Simulation summary

We ran PBEsol on KSn3P3 (Pnma) (remark: doubtful: it includes the strain energy of another functional's geometry) and found that its formation energy is -0.20 eV/atom.
We ran rVV10 on neutral Br_i in cubic AsBr3Sr3 (Pm-3m) (28-atom simulation cell, with respect to the elemental phases) (remark: doubtful: it includes the strain energy of another functional's geometry) and found that its formation energy is -1.42 eV.
We ran PET-OMat-S (machine-learned potential) on the (110) face of chalcopyrite cadmium tin diarsenide (I-42d) (4.3 Å slab) and found that its surface energy is 0.39 J/m2.
We ran PBEsol on C_As (site 4 of 4) in rhombohedral AlAs6Ga5 (R3) (substitution level 1/12) and found that its theoretical widest gap near the Fermi level is 0.495 eV and its theoretical gap between filled and empty levels is 0.000 eV.
We ran PBEsol on neutral Ta_Ru in tetragonal Ru2TaTi (P4/mmm) (32 atoms/cell) and found that its mean outward shift of the defect site's first shell of neighbours is 0.018 Å and its largest shift of a host atom is 0.046 Å.
We ran PBE on orthorhombic Hf4Nb2Si8TaTi (Cmmm) and found that its volume is 16.6 Å³/atom.
We ran PBEsol on orthorhombic strontium zirconium oxide (Imma) and found that its formation energy is -3.41 eV/atom. In the lab, SrZrO3 (Pnma) shows a formation enthalpy of -1767.3 kJ/mol (298 K).
When orthorhombic BeS2SeZn2 (Imm2) is calculated with PBEsol, the volume is 18.4 Å³/atom.
We ran PBEsol on triclinic Al2As3Ga4P3 (P1) and found that its hole mass (harmonic mean over directions) is 0.192 m_e, its shear modulus (Hill average) is 45.86 GPa, its Young's modulus (Hill average) is 115.0 GPa, its highest zone-centre vibration of the computed cell is 417.6 cm⁻¹, its energy of mixing from Al2PAs and Ga2PAs in the R3m structure is 3.303 meV/atom and its Poisson's ratio (Hill average) is 0.253.
We ran PBE0+D3(BJ) on the (010) face of orthorhombic AsIn3Sb2 (Imm2) (6.9 Å slab) and found that its theoretical smallest direct gap is 1.858 eV.
We ran SCAN on neutral V_In (site 1 of 2) in rhombohedral indium(II) telluride (R3m) (biaxially strained by +1.2% in the (0001) plane, supercell of 28 atoms, indium-rich) (remark: doubtful: it includes the strain energy of another functional's geometry) and found that its formation energy is 1.81 eV.
We ran PBE on neutral V_Sn (2-fold site) in tetragonal ordered Sn1.5Ge0.5C (I-4m2) (30-atom simulation cell, with respect to the elemental phases) (remark: doubtful: it includes the strain energy of another functional's geometry) and found that its formation energy is 0.07 eV.
When a neutral Se vacancy (site 2 of 3) in MoSSe (Cm) (27-atom cell) is calculated with HSE06@PBE (remark: doubtful), the theoretical widest gap near the Fermi level is 0.853 eV. In experiments on MoSSe (P3m1), the optical gap is 1.78 eV (film, 1 layer, 0 K, photoluminescence of the neutral exciton).
When tetragonal ordered Ga0.5Al0.5N (P4/mmm) is calculated with HSE06@PBE, the theoretical smallest direct gap is 3.459 eV.
When rhombohedral AlCdIn3MgS8 (R3m) is calculated with PET-OMAD-S (machine-learned potential), the formation energy is -0.83 eV/atom.
We ran revPBE on the (001) face of rocksalt nickel monoxide (12.6 Å slab) (remark: not the ground state) and found that its density of states within about 0.2 eV of the Fermi level is 0.667 states/eV per atom and its largest spin moment on one atom is 1.467 μB.
We ran PBEsol on Si substituting for N in Li3BN2 (I41/amd) (1 in 8) and found that its substitution energy is 4.73 eV.
We ran revPBE on monoclinic Co3MnNi2Pt2 (C2/m) and found that its density of states within about 0.4 eV of the Fermi level is 1.042 states/eV per atom, its spin polarisation near the Fermi level is -41.74 % and its largest spin moment on one atom is 3.144 μB.
We ran PBE on the (111) surface of Pd (Fm-3m) (4.5 Å film) and found that its work function is 5.25 eV. Measurements on it find a work function of 5.67 eV ((111) face, from a review of measurements).
When monoclinic C6NbTa2Ti3 (P2/m) is calculated with r2SCAN, the mean distance from Ta to its 6 nearest neighbours is 2.209 Å and the mean distance from Nb to its 6 nearest neighbours is 2.224 Å.
When the (11-20) surface of Al2CS (R3m) (6.9 Å film) is calculated with HSE06@PBE, the electron affinity is 3.39 eV.
We ran PBEsol on the (11-20) surface of Ga2NAs (R3m) (5.4 Å film) and found that its electron affinity is 4.61 eV.
We ran SCAN on the (110) face of antifluorite dimagnesium silicide (8.9 Å slab) and found that its electron affinity is 3.20 eV.
We ran SevenNet-0 (machine-learned potential) on rhombohedral Al4As2PSb (R3m) (remark: without LO-TO splitting) and found that its highest zone-center phonon frequency is 416 cm-1.